First-principles data

Task: estimate the DFT-HSE06 result for RuNi2Pt2Pd in I-4m2 (remark: doubtful: it includes the strain energy of another functional's geometry).
Answer: formation energy from the elements -0.12 eV/atom

Q: What does r2SCAN0 give for Ba4SnGe3O12 in P1 (+2% biaxial strain in the (001) plane)?
A: The computed Eg (direct) is 5.834 eV.

Q: What does MACE-MPA-0 (machine-learned potential) give for TlAlPAs in Pmm2?
A: The incompressibility is 64 GPa.

Q: What does GLLB-SC give for H3GaNF3 in Aem2 (remark: doubtful)?
A: The directional harmonic mean hole mass ⟨1/mh*⟩⁻¹ is 6.067 mₑ.

Task: estimate the rev-vdW-DF2 result for Ge2Bi2S5 in P-3m1 ((0001) plane strained biaxially by +2.4%).
Answer: strong-absorption onset (α = 10 μm⁻¹) 1.414 eV, R at 589 nm 54.76 %, refractive index at 589 nm 5.903, k (589 nm) 2.132, refractive index at 193 nm 0.819 and k (193 nm) 1.446

Q: What does DFT-r2SCAN give for K3SiBr7 in P4/mbm?
A: The CBM effective mass is 0.94 mₑ.

Task: estimate the r2SCAN-L result for TeSe in Fm-3m.
Answer: formation energy from the elements 0.15 eV/atom

Task: estimate the DFT-PBEsol result for CaInNO in Pca21.
Answer: cell volume per atom 16.5 Å³/atom

Task: estimate the PBEsol+DMFT result for Cd2SnCuSe4 in Imm2.
Answer: maximum long-time d-shell magnetic moment in the paramagnetic phase 0.009 Bohr magnetons, maximum equal-time d-shell moment 0.308 Bohr magnetons and quasi-particle mass in units of the bare band mass 1.000

Task: estimate the mBEEF result for NiTiO3 in R32 (remark: not the ground state).
Answer: highest spin moment of any atom 1.640 Bohr magnetons
When NiTiO3 (R-3) is measured, the ordered moment is 2.25 μB (powder, for Ni, neutron diffraction).

Q: What does DFT-PBEsol give for LaNiSb in P63/mmc (+2.4% biaxial strain in the (10-10) plane)?
A: The cell volume per atom is 23.4 Å³/atom.

Q: What does DFT-PBEsol give for NiCo3Ge3Si in R3?
A: The cell volume per atom is 11.7 Å³/atom.

Task: estimate the TM result for Zr3TiSe2Te6 in P2/m (remark: doubtful: the average over energy may be far from the value at the Fermi level itself, and can even change the other way).
Answer: density of states within about 0.4 eV of the Fermi energy 0.342 states/eV per atom

Task: estimate the DFT-PBEsol result for KZnN3O6 in R3.
Answer: static k value 8.3

Task: estimate the MACE-MPA-0 (machine-learned potential) result for Mn3Co4Ga in Cmmm.
Answer: cell volume per atom 11.9 Å³/atom

Task: estimate the MACE-MPA-0 (machine-learned potential) result for CrV2CN2 in Fmmm (+1% biaxial strain in the (001) plane).
Answer: E_strain 3.314 meV atom⁻¹ and average in-plane stress (tensile positive) 6.027 GPa

Q: What does DFT-PBEsol give for BaVAs2O8 in C2/m?
A: The formation energy from the elements is -1.89 eV/atom.

Q: What does GW (G0W0 from r2SCAN) give for Te2SeSO8 in Cm (+0.5% uniaxial strain along [010])?
A: The computed Eg (direct) is 4.738 eV.

Task: estimate the DFT-r2SCAN result for Rh2NiCuAl4 in Amm2 (P = 5 GPa).
Answer: cell volume per atom 12.5 Å³/atom

Q: What does DFT-PBEsol give for KAuSe2O8 in P-1 (remark: without LO-TO splitting)?
A: The highest-frequency Γ mode without LO–TO splitting is 950 cm⁻¹.

Q: What does vdW-DF3-opt1 give for Cr3Si-type V3Ge (+0.5% uniaxial strain parallel to [110])?
A: The density of states within about 0.2 eV of the Fermi energy is 1.560 states/eV per atom, the E_strain is -0.110 meV atom⁻¹ and the uniaxial stress (tension positive) is 0.243 GPa.

Task: estimate the LAK result for Ge6SnSe8 in R-3 (remark: doubtful: it includes the strain energy of another functional's geometry).
Answer: formation energy from the elements -0.12 eV/atom

Task: estimate the DFT-r2SCAN result for monoclinic NiCo2Se4.
Answer: cell volume per atom 16.4 Å³/atom

Task: estimate the DFT-r2SCAN result for Fe2NiB in I-4 (+1.5% uniaxial strain parallel to [100]).
Answer: computed energy gap 0.00 eV

Task: estimate the DFT-r2SCAN result for Hf3GeN in Cmcm (-1.6% biaxial strain in the (100) plane).
Answer: longest center-to-vertex distance in the N coordination polyhedron 2.287 angstrom and perpendicular strain ε⊥ along the (100) normal 1.543 %

Task: estimate the DFT-PBEsol result for CaFeSb2 in P4/nmm.
Answer: magnetic moment per atom 0.00 μB per atom

Task: estimate the mBEEF result for InMnVF6 in P312.
Answer: highest spin moment of any atom 4.609 Bohr magnetons

Task: estimate the BLYP result for MgGa2GeO6 in R-3.
Answer: computed Eg (direct) 3.112 eV

Q: What does TASK give for Sr4N2FI in R-3m (same cell size and shape as Sr4N2FBr)?
A: The computed energy gap is 3.06 eV.

Task: estimate the SCAN result for NaLi2AcP2 in P-3m1.
Answer: cell volume per atom 20.1 Å³/atom

Q: What does DFT-r2SCAN give for Ba4Ti3O10 in I4/mmm (on the lattice of Ba4Ge3O10)?
A: The nearest-neighbor distance averaged over all atoms is 2.137 angstrom and the mean Ti-site bond distance (CN = 6) is 1.971 angstrom.

Q: What does HSE03 give for CdGaSbTe in R3m?
A: The computed Eg (direct) is 0.440 eV.